Computed values

r²SCAN gives Sc2AsSb (space group R-3m) (P2/m order with 50% unlike pairs) an average volume per atom of 23 Å³/atom.

vdW-DF3-opt1 predicts that AlAuNb₂ (space group I4/mmm) has an average volume per atom of 17 Å³/atom.

LAK gives anatase TiO2 (space group I41/amd) (-1.5% uniaxial strain along [100]) an average volume per atom of 12 Å³/atom. Experimentally, unstrained TiO2 (I41/amd) has a volume of 12.01 Å³/atom (diffraction).

r2SCAN+D3(BJ) predicts that Al6Se5S (space group P3m1) (-3% biaxial strain in the (0001) plane) has an average volume per atom of 23 Å³/atom.

PET-MAD-S 1.6+D3(BJ) (machine-learned potential) predicts that hcp Ar (space group P63/mmc) (at 1 GPa) has an average volume per atom of 31 Å³/atom.

HSE predicts that ordered ZnTe₀.₄S₀.₂Se₀.₄ (space group P1) (P1 ordered phase, 50% dissimilar pairs) has an average volume per atom of 25 Å³/atom.

r2SCAN+D3(BJ) predicts that MoNbSe₆W (space group Cm) (at 2 GPa) has an average volume per atom of 20 Å³/atom.

SevenNet-0 (machine-learned potential) predicts that Co₂FeGa (space group Fm3̄m) (at 6 GPa) has an average volume per atom of 11 Å³/atom. As measured, Co2FeGa (Fm-3m) at ambient pressure has a volume of 11.80 Å³/atom (diffraction).